ordered CdSe$_{0.5}$Te$_{0.5}$ (R$\bar{3}$m) / PBEsol / density of electronic states g(E) within roughly 0.2 eV on either side of the Fermi level: 0.319 states/eV per atom / mean carrier speed at the Fermi energy: 4.813 10⁵ m/s
hexagonal vanadium diboride / vdW-DF-cx / density of electronic states g(E) within roughly 0.2 eV on either side of the Fermi level: 0.399 states/eV per atom / mean carrier speed at the Fermi energy: 4.950 10⁵ m/s
VWSi2 (Pmmm) / LDA / density of electronic states g(E) within roughly 0.2 eV on either side of the Fermi level: 0.659 states/eV per atom / mean carrier speed at the Fermi energy: 5.205 10⁵ m/s / Hill shear modulus: 95.65 GPa / Young's modulus (Voigt–Reuss–Hill average): 250.4 GPa / ν (Hill average): 0.309 / longitudinal sound speed in the polycrystalline material: 6.154 km/s
Si$_{4}$CGe$_{3}$ (Amm2) / GFN1-xTB (tight binding) / density of electronic states g(E) within roughly 0.2 eV on either side of the Fermi level: 0.155 states/eV per atom
LaPdSn (F-43m) / LDA / density of electronic states g(E) within roughly 0.2 eV on either side of the Fermi level: 1.642 states/eV per atom / mean carrier speed at the Fermi energy: 2.031 10⁵ m/s
ordered NiGe$_{0.5}$Si$_{0.5}$ (P2$_{1}$/m) / SCAN / density of electronic states g(E) within roughly 0.2 eV on either side of the Fermi level: 0.248 states/eV per atom
Nb$_{2}$CrSe$_{4}$ (C2/m), under uniaxial strain of +2% in the [100] direction / GFN1-xTB (tight binding) / density of electronic states g(E) within roughly 0.2 eV on either side of the Fermi level: 1.732 states/eV per atom / E$_{strain}$: 2.516 meV per atom / uniaxial normal stress (compression negative): 2.390 GPa
PbSiGe2 (P-4m2), +1% biaxial strain in the (001) plane, other dimensions held / PBEsol / density of electronic states g(E) within roughly 0.2 eV on either side of the Fermi level: 0.092 states/eV per atom / E$_{strain}$: 1.986 meV per atom / average in-plane normal stress (+ tensile, − compressive): 1.248 GPa
Lu (P63/mmc) / TPSS / density of electronic states g(E) within roughly 0.2 eV on either side of the Fermi level: 1.388 states/eV per atom / mean carrier speed at the Fermi energy: 3.984 10⁵ m/s
titanium (P6/mmm) / LDA / density of electronic states g(E) within roughly 0.2 eV on either side of the Fermi level: 0.975 states/eV per atom
In3GaP4 (Pmmm), at 1.5 GPa / PW91 (remark: doubtful) / density of electronic states g(E) within roughly 0.2 eV on either side of the Fermi level: 0.363 states/eV per atom
CoPtAgAl (P4mm) / SCAN / density of electronic states g(E) within roughly 0.2 eV on either side of the Fermi level: 0.523 states/eV per atom / mean carrier speed at the Fermi energy: 3.938 10⁵ m/s / spin polarization near E$_{F}$: -36.90 % / largest local spin magnetic moment μ$_{spin}$: 1.560 Bohr magnetons
Pb$_{2}$TiCrO$_{6}$ (P4/mmm) / PBEsol / density of electronic states g(E) within roughly 0.2 eV on either side of the Fermi level: 0.312 states/eV per atom / spin polarization near E$_{F}$: 99.99 % / largest local spin magnetic moment μ$_{spin}$: 1.879 Bohr magnetons
ordered NbW$_{0.75}$Mo$_{0.25}$ (Pm), under biaxial strain of -4.5% in the (001) plane, other dimensions fixed / r2SCAN / density of electronic states g(E) within roughly 0.2 eV on either side of the Fermi level: 0.504 states/eV per atom / E$_{strain}$: 128.5 meV per atom / average in-plane normal stress (+ tensile, − compressive): -30.11 GPa
Ta$_{2}$GeO$_{2}$, free-standing 2D crystal / PBE / density of electronic states g(E) within roughly 0.2 eV on either side of the Fermi level: 0.648 states/eV per atom
A15 Ti$_{3}$Ir, (111)-plane biaxial strain: -3% / PBE / density of electronic states g(E) within roughly 0.2 eV on either side of the Fermi level: 1.237 states/eV per atom / E$_{strain}$: 11.57 meV per atom / average in-plane normal stress (+ tensile, − compressive): -5.893 GPa
cubic rhenium trioxide / optB88-vdW (remark: doubtful) / density of electronic states g(E) within roughly 0.2 eV on either side of the Fermi level: 0.222 states/eV per atom
B2 AlRu (Pm$\bar{3}$m) / PBEsol / density of electronic states g(E) within roughly 0.2 eV on either side of the Fermi level: 0.797 states/eV per atom / mean carrier speed at the Fermi energy: 5.551 10⁵ m/s / Hill shear modulus: 114.3 GPa / Young's modulus (Voigt–Reuss–Hill average): 292.2 GPa / c$_{11}$: 335.9 GPa / c$_{12}$: 160.8 GPa [measured: shear modulus = 106 GPa (polycrystal, experimental column of Table 8), Young's modulus = 267 GPa]
titanium monosilicide (Cmmm) / LDA / density of electronic states g(E) within roughly 0.2 eV on either side of the Fermi level: 0.552 states/eV per atom
In$_{5}$PdSn$_{2}$ (Pmm2) / LDA / density of electronic states g(E) within roughly 0.2 eV on either side of the Fermi level: 0.401 states/eV per atom
RuNbO$_{4}$ (Cmmm), (100)-plane biaxial strain: +2.4% / PBE / density of electronic states g(E) within roughly 0.2 eV on either side of the Fermi level: 0.679 states/eV per atom / spin polarization near E$_{F}$: -45.80 % / largest local spin magnetic moment μ$_{spin}$: 0.542 Bohr magnetons / E$_{strain}$: 17.33 meV per atom / average in-plane normal stress (+ tensile, − compressive): 8.719 GPa
Sn$_{4}$SiC$_{3}$ (P3m1) / r2SCAN / density of electronic states g(E) within roughly 0.2 eV on either side of the Fermi level: 0.298 states/eV per atom
AgNO3 (R-3c) / PBE / density of electronic states g(E) within roughly 0.2 eV on either side of the Fermi level: 1.110 states/eV per atom
YRu3Si2 (P6/mmm) / r2SCAN / density of electronic states g(E) within roughly 0.2 eV on either side of the Fermi level: 0.859 states/eV per atom
Ag$_{2}$CoSn (F$\bar{4}$3m) / PBEsol / density of electronic states g(E) within roughly 0.2 eV on either side of the Fermi level: 0.717 states/eV per atom / mean carrier speed at the Fermi energy: 4.293 10⁵ m/s / spin polarization near E$_{F}$: -41.17 % / largest local spin magnetic moment μ$_{spin}$: 0.900 Bohr magnetons
ReVS2Te2 (P-6m2, No. 187) / PBE+D3(BJ) / density of electronic states g(E) within roughly 0.2 eV on either side of the Fermi level: 0.534 states/eV per atom
Ga4AsSb3 (Cmmm) / PBEsol (remark: doubtful: it relaxed to a cell whose proportions differ from the given one's by over 8%) / density of electronic states g(E) within roughly 0.2 eV on either side of the Fermi level: 0.478 states/eV per atom
FeCo5Pd2 (P3m1) / PBEsol / density of electronic states g(E) within roughly 0.2 eV on either side of the Fermi level: 0.893 states/eV per atom / spin polarization near E$_{F}$: -54.52 % / largest local spin magnetic moment μ$_{spin}$: 2.607 Bohr magnetons
Ga$_{2}$S$_{2}$Se (P$\bar{3}$m1) / rVV10 / density of electronic states g(E) within roughly 0.2 eV on either side of the Fermi level: 0.559 states/eV per atom
nickel monoaluminide (P2$_{1}$3), cell parameters taken from PtAl / SCAN / density of electronic states g(E) within roughly 0.2 eV on either side of the Fermi level: 0.350 states/eV per atom
Pt3SSe5 (P3m1), -0.5% uniaxial strain along [11-20] / PBE+D3(BJ) / density of electronic states g(E) within roughly 0.2 eV on either side of the Fermi level: 0.213 states/eV per atom / E$_{strain}$: 0.221 meV per atom / uniaxial normal stress (compression negative): -0.691 GPa
Ca2TiMnO6 (P4/mmm), at 8 GPa / LDA (remark: not the ground state; doubtful) / density of electronic states g(E) within roughly 0.2 eV on either side of the Fermi level: 0.102 states/eV per atom / spin polarization near E$_{F}$: 76.06 %